Simulation summary

At the MACE-MPA-0 (machine-learned potential) level, ScAlN2 (space group P-6m2) shows an atomic volume of 11.7 Å^3/atom.

At the GGA-PBEsol level, LaPt₅ (space group P6/mmm, no. 191) shows an atomic volume of 18.2 Å^3/atom. As measured, LaPt5 (P6/mmm) has a volume of 18.42 Å³/atom (diffraction).

According to GGA-PBEsol, BaZrTe₃ (space group P6₃/mmc, no. 194) has an atomic volume of 32.8 Å^3/atom.

According to MACE-MPA-0 (machine-learned potential), BaSrZr₂O₆ (space group P4/mmm, no. 123) has an atomic volume of 15.1 Å^3/atom.

According to RPBE, 4H-SiC (space group P6₃mc, no. 186) (started as P63mc) has an atomic volume of 10.7 Å^3/atom. Experiment gives SiC (R3m) a volume of 10.35 Å³/atom (diffraction).

At the PET-OMAD-S (machine-learned potential) level, BaTe₂ (space group I4/mcm, no. 140) (-1% biaxial strain in the (001) plane) shows an atomic volume of 36.9 Å^3/atom.

According to GGA-PBEsol, Hf₄Zr₃N₇ (space group R-3m, no. 166) has an atomic volume of 11.5 Å^3/atom.

At the GGA-PBEsol level, SrMg₂PAs (space group P4mm, no. 99) shows an atomic volume of 26.6 Å^3/atom.

At the r²SCAN level, CsCl-type TiZn shows an atomic volume of 15.2 Å^3/atom.

At the PBE+D3(BJ) level, In₂AlAs₃ (space group P3m1, no. 156) shows an atomic volume of 26.6 Å^3/atom.

At the GFN1-xTB (tight binding) level, Ga₄AlSbAs₄ (space group R3m, no. 160) shows an atomic volume of 24.5 Å^3/atom.

According to LDA, Ag₃Sn (space group P-6m2, no. 187) (at 2.5 GPa) has an atomic volume of 17.7 Å^3/atom. As measured, Ag3Sn (Pmmn) at ambient pressure has a volume of 18.49 Å³/atom (diffraction).

At the PBE+D3 level, Li₂Ca₄ZnCd (space group R-3m, no. 166) shows an atomic volume of 27.1 Å^3/atom.

According to GGA-PBE, BaAu₄Bi₂ (space group R-3m, no. 166) has an atomic volume of 28.1 Å^3/atom.

According to GGA-PBE, MoCrB₄ (space group P6/mmm, no. 191) (+2.25% uniaxial strain along [1-100]) has an atomic volume of 8.4 Å^3/atom.

At the MACE-MPA-0+D3(BJ) (machine-learned potential) level, W₃MoSe₈ (space group P-6m2, no. 187) (-3% biaxial strain in the (0001) plane) shows an atomic volume of 19.6 Å^3/atom.

According to GGA-PBE, YMnSb (space group Pnma, no. 62) has an atomic volume of 22.1 Å^3/atom.

According to GGA-PBE, HgMnS₂ (space group Cm, no. 8) (-0.8% biaxial strain in the (001) plane) has an atomic volume of 23.7 Å^3/atom.

At the PET-MAD-S 1.6 (machine-learned potential) level, RbAlPBr (space group Cc, no. 9) (+0.5% biaxial strain in the (100) plane) shows an atomic volume of 32.4 Å^3/atom.

At the PET-OMat-S (machine-learned potential) level, Ge₃Si₃N₈ (space group P-6, no. 174) shows an atomic volume of 11.6 Å^3/atom.

At the GGA-PBEsol level, LuNi₂B₂C (space group I4/mmm, no. 139) (+3.6% biaxial strain in the (110) plane) shows an atomic volume of 10.8 Å^3/atom.

At the GGA-PBEsol level, Cs2RbAgF6 (space group Fm-3m) shows an atomic volume of 20.4 Å^3/atom.

According to GGA-PBE, CaSrZr₂O₆ (space group P4/mmm, no. 123) has an atomic volume of 14.4 Å^3/atom.

At the PBE+D3(BJ) level, Au₂SO₄ (space group Fddd, no. 70) shows an atomic volume of 16.4 Å^3/atom.